Task: estimate the PBE+D3 result for the (010) facet of CdHgZnS3 (space group No. 8) (6.1 Å slab).
Answer: ionization potential 5.7 eV

Task: estimate the vdW-DF-C09 result for an atomically thin sheet of ZrSSe (space group No. 156) (2L) (remark: doubtful).
Answer: ionization potential 5.6 eV

Q: What does optB88-vdW give for neutral antisite tellurium on the selenium sublattice (TeSe) in a sheet of SbInSeTe2 (35-atom simulation cell) (remark: doubtful)?
A: The ionization potential is 4.8 eV.

Q: What does GGA-PBE give for the (100) facet of GaPO4 (space group No. 82) (10.0 Å slab)?
A: The ionization potential is 8.4 eV.

Q: What does PBE+D3 give for the (11-20) facet of ordered In0.5Al0.5P0.5As0.5 (space group No. 156) (4.1 Å slab)?
A: The ionization potential is 5.7 eV.

Task: estimate the HSE06@PBE result for an atomically thin sheet of Al4InGaTe3Se3.
Answer: ionization potential 5.9 eV

Q: What does PBE+D3(BJ) give for the (001) facet of Rb5H4Cl (space group No. 139) (12.4 Å slab)?
A: The ionization potential is 3.6 eV.

Q: What does GGA-PBE give for the (010) surface of Cd2ZnS2Se (space group Imm2) (6.1 Å film)?
A: The ionization potential is 5.5 eV.

Task: estimate the GGA-PBEsol result for the (11-20) facet of CdHgZnTe3 (space group No. 156) (4.5 Å slab).
Answer: ionization potential 5.3 eV

Q: What does DFT-LDA give for neutral antisite bismuth on the antimony sublattice (BiSb) in a sheet of Bi4Sb2Te9 (30-atom simulation cell)?
A: The ionization potential is 5.4 eV.

Q: What does r2SCAN meta-GGA give for a sheet of WMoTe4 (space group Pmmn) (1 layer)?
A: The ionization potential is 4.9 eV.

Task: estimate the DFT-LDA result for an atomically thin sheet of InS (space group No. 194) (3L).
Answer: ionization potential 6.2 eV

In experiments on TiO2 (P42/mnm), the ionisation energy is 8.2 eV ((110) face).
Q: What does GGA-PBE give for the (100) facet of rutile TiO2 (4.6 Å slab)?
A: The ionization potential is 8.0 eV.

Task: estimate the MS2 result for an atomically thin sheet of ordered GeSe0.5S0.5.
Answer: ionization potential 4.8 eV

Q: What does GGA-PBEsol give for the (11-20) facet of ordered Ga0.5In0.5As0.5Sb0.5 (space group No. 160) (4.3 Å slab)?
A: The ionization potential is 5.0 eV.

Q: What does GGA-PBE give for the (001) surface of alpha-cristobalite GeO2 (space group P41212) (5.5 Å film)?
A: The ionization potential is 8.1 eV.

Q: What does PBE+D3(BJ) give for a sheet of InTe (space group P63/mmc) (2 layers)?
A: The ionization potential is 5.0 eV.

Task: estimate the PBE+D4 result for the (010) facet of ordered Cd0.4Hg0.6Se0.4Te0.6 (space group No. 8) (6.9 Å slab).
Answer: ionization potential 5.1 eV

Task: estimate the GGA-PBEsol result for a film, in (010) orientation, of ordered Sn0.5Ge0.5O2 (slab thickness of about 7 Å, surface indexed in the ordered cell).
Answer: ionization potential 7.5 eV

Experimentally, SiO2 (amorphous) has an ionisation energy of 9.4 eV.
Q: What does GGA-PBE give for the (001) facet of α-cristobalite SiO2 (7.1 Å slab)?
A: The ionization potential is 8.1 eV.

Q: What does DFT-LDA give for the (100) facet of ordered Mg0.8Zn0.2O (space group No. 12) (4.3 Å slab)?
A: The ionization potential is 4.7 eV.

Task: estimate the GGA-PBE result for the (110) facet of chalcopyrite AgGaSe2 (4.3 Å slab).
Answer: ionization potential 6.0 eV

Q: What does GGA-PBE give for the (001) surface of rock-salt PbSe (space group Fm-3m) (15.3 Å film)?
A: The ionization potential is 4.3 eV.

Task: estimate the HSEsol result for a sheet of InGa2Al3Te6 (remark: doubtful).
Answer: ionization potential 5.6 eV